Simulation summary

With CHGNet 0.3.0 (machine-learned potential), we obtain for a 2D form of germanium monoselenide a lowest optical phonon at the zone centre (negative if imaginary) of 42.66 cm⁻¹.
With PBEsol, we obtain for trigonal elemental selenium a shear modulus (Hill average) of 20.22 GPa, a Young's modulus (Hill average) of 49.54 GPa, an elastic constant C11 of 38.44 GPa, an elastic constant C12 of 10.83 GPa and an elastic constant C13 of 29.60 GPa. In experiments on Se (P3221), the shear modulus is 6.46 GPa (gray), the Young's modulus is 24 GPa, the C11 is 19.8 GPa (single crystal), the C12 is 6.6 GPa (at room temperature, on a single crystal) and the C13 is 26.2 GPa (hexagonal, single crystal, 300 K).